Compound  Space group  System  Theory  Result  experimental value
rock-salt SnP  Fm-3m  Ge_P center, 1 in 16  PBEsol  substitution energy E_sub 0.43 eV  -
ordered In0.4Sc0.6N  C2/m  -  r2SCAN  computed band gap E_g 1.60 eV  -
D023 HfAl3  I4/mmm  -  r2SCAN  a 3.973 angstrom; c-axis lattice parameter 17.06 angstrom  a = 3.988, c = 17.14 Å (powder X-ray diffraction)
LuGaO3  Cm  neutral V_Lu center (6-fold site), 30-atom cell  r2SCAN+D4  total spin moment per cell 3 Bohr magnetons; maximum local spin moment 0.502 Bohr magnetons  -
HfO2  P42/nmc  (100) surface, 9.0 Å film  HSE06@PBE  computed band gap E_g 4.76 eV  bulk HfO2 (phase not stated): band gap = 5.9 eV
alpha-GeS  -  sheet, 2 layers  PBE  ionization potential 4.91 eV  GeS (orthorhombic layered, Pnma): ionisation energy = 5.74 eV (XPS)
ordered Sn0.5Ge0.2Si0.3  R3m  -  PBEsol  a 4.243 angstrom; c-axis lattice parameter 52.84 angstrom  -
Ca3AsPO8  R3m  -  revTPSS  computed band gap E_g 4.76 eV  -